- In3Fe20C6 in Fm-3m: GGA-PBE net magnetic moment 1.34 μB/atom
- AlNaTe2 in I4/mcm, under biaxial strain of -1.5% in the (001) plane: GGA-PBEsol strain normal to the (001) plane 0.441 %
- cubic barium titanate: GW (G0W0 from PBE) calculated band gap 3.10 eV; vs experiment: band gap 3.41 eV (thermal gap from high-temperature equilibrium conductivity (above 600 C), conductivity minimum vs PO2)
- Pt3CoGeSi3 in Pm, ε = +1.5% along [100], all other strain components zero: GGA-PBE mean distance to the nearest neighbour 2.409 Å, shortest distance from Ge to its first shell of neighbours 2.449 Å, longest distance from Ge to its first shell of neighbours 2.681 Å
- rock-salt tin selenide: SevenNet-0 (machine-learned potential) bulk modulus 48 GPa; vs experiment: SnSe (alpha-SnSe, GeS type, orthorhombic Pnma): bulk modulus 31.1 GPa (synchrotron powder XRD in DAC)
- Cd3Nb in Pm-3m: GGA-PBEsol formation energy 0.11 eV/atom
- Nb2S5 in I4/mmm: DFT-LDA density of states within about 0.2 eV of the Fermi level 0.442 states/eV per atom
- CdAg in Pm-3m: r2SCAN meta-GGA elastic constant C44 52.90 GPa, Poisson's ratio (Hill average) 0.402
- ordered Ge0.375Si0.625 in Amm2, under biaxial strain of +1.5% in the (001) plane: GFN1-xTB (tight binding) calculated smallest direct gap 0.211 eV
- Ca2OF2 in Cmmm: r2SCAN meta-GGA formation energy -3.54 eV/atom
- pyrite-type ruthenium disulfide in Pa-3: B3LYP calculated band gap 2.19 eV; vs experiment: band gap 1.3 eV (single crystal, optical)
- SiO2 (silica) in C2, uniaxially strained by -2% along [010]: GGA-PBEsol mean electron effective mass 0.59 m_e; vs experiment: SiO2 (amorphous): electron mass 0.5 m_e (film, tunnelling effective mass, thermally grown thin oxide, Fowler-Nordheim tunnelling)
- CsNaF2 in P4/mmm: PET-MAD-S 1.6 (machine-learned potential) shear modulus (Hill average) 13.72 GPa, Young's modulus (Hill average) 35.97 GPa, elastic constant C11 50.82 GPa, elastic constant C12 28.22 GPa, elastic constant C13 15.23 GPa, elastic constant C33 66.37 GPa
- Ni2CoRuSi8 in P4mm: PET-OMat-S (machine-learned potential) bulk modulus 151 GPa
- Ca2H3PO6 in P-62m: DFT-LDA volume 9.7 Å³/atom
- ordered Mg0.25Cd0.25Zn0.5O in P3m1, under biaxial strain of -2.25% in the (0001) plane: GGA-PBEsol lattice constant a 3.241 Å, lattice constant c 11.05 Å, density 5.473 g/cm³, mean distance to the nearest neighbour 1.980 Å, shortest distance from Mg to its first shell of neighbours 1.964 Å, longest distance from Mg to its first shell of neighbours 1.971 Å
- HgPt2Te3 in P-3m1: r2SCAN meta-GGA formation energy -0.41 eV/atom
- MnNbB4 in Pmmm, uniaxially strained by -3% along [010]: GGA-PBEsol longest distance from Mn to its first shell of neighbours 2.325 Å, mean transverse strain 0.636 %
- AlGa4InP6 in Cm, under biaxial strain of +1% in the (100) plane: GGA-PBEsol longest distance from Ga to its first shell of neighbours 2.398 Å, strain normal to the (100) plane -0.606 %
- LiAl in P-6m2, in the AlZn lattice: GGA-PBE (remark: without LO-TO splitting) highest zone-center phonon frequency 401 cm-1
- ordered Ge0.2Si0.8C in Imm2: rSCAN (remark: doubtful: it includes the strain energy of another functional's geometry) formation energy -0.22 eV/atom
- C (carbon) in Fd-3m, P = 9 GPa: Tersoff (force field) volume 5.6 Å³/atom; vs experiment: C (Fd-3m) at ambient pressure: volume 5.67 Å³/atom (303 K, diffraction)
- Sb3Fe2AlO9 in Cmmm: PET-OMat-S (machine-learned potential) lowest optical phonon at the zone centre (negative if imaginary) -270.1 cm⁻¹
- Ni6Fe3SrAs5 in P63/mmc: GGA-PBE largest spin moment on one atom 0.330 μB
- ordered InP0.5As0.5 in P-4m2: revPBE volume 28.5 Å³/atom
- GdB6 (gadolinium hexaboride) in Pm-3m: GGA-PBEsol volume 9.8 Å³/atom; vs experiment: volume 9.93 Å³/atom (diffraction)
- GaN (gallium nitride): GGA-PBE shear modulus (Hill average) 104.4 GPa, Young's modulus (Hill average) 260.2 GPa, elastic constant C11 323.5 GPa, elastic constant C12 111.6 GPa, elastic constant C13 78.22 GPa; vs experiment: shear modulus 120 GPa (isotropic average), Young's modulus 294 GPa, C11 390 GPa (wurtzite), C12 145 GPa (wurtzite), C13 106 GPa (wurtzite)
- Y3Ga2ScN6 in C2/m: GGA-PBEsol bulk modulus 182 GPa
- NbHf2TiC4 in C2/m, under biaxial strain of +1.6% in the (100) plane: PET-OMat-S (machine-learned potential) energy relative to the unstrained cell 9.082 meV/atom, mean in-plane stress, positive in tension 7.625 GPa
- Na2SeO in P63mc: DFT-LDA volume 17.4 Å³/atom
- MgGeN2 (magnesium germanium nitride) in P3m1, +6.75% shear, axes [1-100] and [0001]: GGA-PBE (remark: doubtful: the gap is so narrow that the bands may be crossed or inverted) calculated band gap 0.06 eV; vs experiment: MgGeN2 (Pna21): band gap 4.28 eV (film, optical transmittance)
- GaMo4Te8 in F-43m, under biaxial strain of +2% in the (001) plane: GGA-PBE volume 26.1 Å³/atom